Simulation summary

Within PET-OMat-S (machine-learned potential), SiB (space group R3m, no. 160) is found to have a mean atomic volume of 10.3 A^3/atom.

Ba3AlO (space group Pm-3m) was studied in PET-OMAD-S (machine-learned potential), where its mean atomic volume equals 31.6 A^3/atom.

Within DFT (r2SCAN), Na2LiAu3C6 (space group R32) is found to have a static dielectric constant of 6.8.

NaMnSb (space group P4/nmm) (-1.5% uniaxial strain along [100], other dimensions held) was studied in DFT (r2SCAN), where its maximum zone-centre vibrational frequency of the computational cell equals 211.1 1/cm, its maximum atom-resolved spin moment equals 4.381 μ_B, its strain-induced change in total energy equals 1.250 meV atom⁻¹ and its tension-positive uniaxial stress equals -1.004 GPa. When unstrained NaMnSb (P4/nmm) is measured, the ordered moment is 4.08 μB (powder, for Mn, 24 K, neutron diffraction).

NaNbS2 (space group P-6m2) was studied in DFT (r2SCAN), where its calculated density equals 4.174 g cm⁻³, its nearest-neighbor distance averaged over all atoms equals 2.583 Å, its cell length a equals 3.405 Å, its lattice parameter c equals 7.133 Å and its ⟨d⟩ from the Na site to its 14 NNs equals 3.174 Å.

Within DFT (PBEsol), KBeN (space group Cmce) is found to have a static dielectric constant of 8.6.

Within r²SCAN+D3(BJ)-ATM, silver aluminum telluride (AgAlTe$_{2}$) (space group R$\bar{3}$m, no. 166) is found to have a mean atomic volume of 29.5 A^3/atom. Experiment gives AgAlTe2 (I-42d) a volume of 29.31 Å³/atom (diffraction).

Within r²SCAN+D3(BJ), AgInP2Se5S (space group P1) (remark: doubtful) is found to have a m$_{h}$* (harmonic average over directions) of 0.875 m_0.

Within DFT (r2SCAN), Nb$_{2}$Re$_{3}$ (space group C2/m, no. 12) is found to have a lowest optical phonon frequency at Γ (imaginary shown as negative) of 111.0 1/cm.

Zn$_{4}$SeS$_{2}$Te (space group Cm, no. 8) (+3.6% [100] uniaxial strain) was studied in Stillinger-Weber (force field) (remark: without LO-TO splitting), where its highest optical phonon frequency at Γ equals 426 1/cm.

Within GAM, K$_{4}$InBr$_{5}$ (space group I4/m, no. 87) is found to have an orientationally averaged electronic relative permittivity ε$_{r}$,∞ of 3.075, a long-wavelength refractive index n$_{∞}$ averaged over polarisation directions of 1.754 and an optical anisotropy Δn (n$_{e}$ − n$_{o}$) of 0.081.

Within MACE-MPA-0 (machine-learned potential), InGa$_{2}$Te$_{2}$ (space group Cm, no. 8) is found to have a mean atomic volume of 27.7 A^3/atom.

Within hybrid DFT (HSE06), Al$_{3}$BN$_{2}$P$_{2}$ (space group P$\bar{4}$m2, no. 115) (remark: doubtful: it includes the strain energy of another functional's geometry) is found to have a formation energy from the elements of -0.84 eV/atom.

Ba$_{3}$CdO$_{4}$ (space group Cmmm, no. 65) was studied in MACE-MPA-0 (machine-learned potential), where its formation energy from the elements equals -2.17 eV/atom.

Within r²SCAN+D3(BJ), NiTe (space group R-3m) (+1% uniaxial strain along [1-100]) (remark: without LO-TO splitting) is found to have a highest optical phonon frequency at Γ of 248 1/cm.

YNi3Cu2 (space group P6/mmm) was studied in DFT (r2SCAN) (remark: without LO-TO splitting), where its highest optical phonon frequency at Γ equals 312 1/cm.

Ga$_{4}$AlBN$_{6}$ (space group R3, no. 146) was studied in hybrid DFT (HSE06), where its calculated smallest valence-to-conduction band gap at the same k-point equals 4.103 eV.

Sc$_{2}$GaAlN$_{4}$ (space group P4/mmm, no. 123) was studied in BEEF-vdW, where its lowest optical phonon frequency at Γ (imaginary shown as negative) equals 72.59 1/cm.

Within r²SCAN+D3(BJ)-ATM, Cs2K2OIBr (space group I4mm) (remark: without LO-TO splitting) is found to have a highest optical phonon frequency at Γ of 260 1/cm.

Within DFT-LDA, CoNiZnSi (space group F$\bar{4}$3m, no. 216) (remark: doubtful) is found to have a magnetization M of 0.00 μB per atom.

Within MACE-MPA-0 (machine-learned potential), CuCrSe2 (space group R3m) is found to have a lowest optical phonon frequency at Γ (imaginary shown as negative) of 71.60 1/cm.

WSiGe (space group P3212) was studied in PET-OMat-S (machine-learned potential), where its bulk modulus K equals 188 GPa.

Sr$_{2}$HfS$_{4}$ (space group Pbam, no. 55) (+0.5% [010] uniaxial strain) was studied in DFT (r2SCAN), where its strain-induced change in total energy equals 0.093 meV atom⁻¹ and its tension-positive uniaxial stress equals 0.240 GPa.

Rb$_{4}$HCl$_{2}$Br (space group P2/m, no. 10) (-1% [100] uniaxial strain) was studied in hybrid DFT (HSE06), where its longest Cl bond length in the first coordination shell equals 3.404 Å and its average transverse strain equals 0.305 %.

KNa2Au3SbP (space group R3m) was studied in DFT (PBEsol), where its G$_{H}$ equals 14.09 GPa, its VRH Young's modulus equals 36.83 GPa, its elastic stiffness coefficient c$_{11}$ equals 49.88 GPa, its elastic stiffness coefficient c$_{12}$ equals 22.91 GPa, its elastic stiffness coefficient c$_{13}$ equals 21.58 GPa and its elastic stiffness coefficient c$_{33}$ equals 54.15 GPa.

tungsten dinitride (WN$_{2}$) (space group P6$_{4}$22, no. 181) was studied in BEEF-vdW, where its calculated VBM–CBM gap equals 0.91 eV.

Cu3VSSe3 (space group R3m) was studied in DFT (PBEsol), where its bulk modulus K equals 44 GPa.

Within DFT (PBEsol), La$_{2}$Cu (space group I4/mcm, no. 140) (remark: doubtful: two programs disagree under PBEsol) is found to have an out-of-plane (c-axis) ρλ product of 12.00 10⁻¹⁶ Ω m².

Within DFT (PBEsol), SrMgSSe (space group R3m, no. 160) (remark: without LO-TO splitting) is found to have a highest optical phonon frequency at Γ of 265 1/cm.

Ga$_{4}$NP$_{2}$As (space group R3m, no. 160) was studied in DFT-LDA (remark: doubtful: it includes the strain energy of another functional's geometry), where its formation energy from the elements equals -0.27 eV/atom.

Within PET-OMAD-S (machine-learned potential), VPd (space group P4/mmm, no. 123) is found to have a G$_{H}$ of 117.5 GPa, a VRH Young's modulus of 296.5 GPa, an elastic stiffness coefficient c$_{11}$ of 412.4 GPa, an elastic stiffness coefficient c$_{12}$ of 81.81 GPa, an elastic stiffness coefficient c$_{13}$ of 128.3 GPa and an elastic stiffness coefficient c$_{33}$ of 369.8 GPa.

Cd2Zn3Te5 (space group I-4m2) was studied in SOGGA, where its lowest optical phonon frequency at Γ (imaginary shown as negative) equals 25.23 1/cm.